First-principles data

Formula & Space group & Functional & V/N [Å³/atom] & experiment \\
\hline
KTeF$_{5}$ (potassium pentafluorotellurate) & Pbcm & r²SCAN+rVV10 & 16.4 & volume 17.48 Å³/atom (diffraction) \\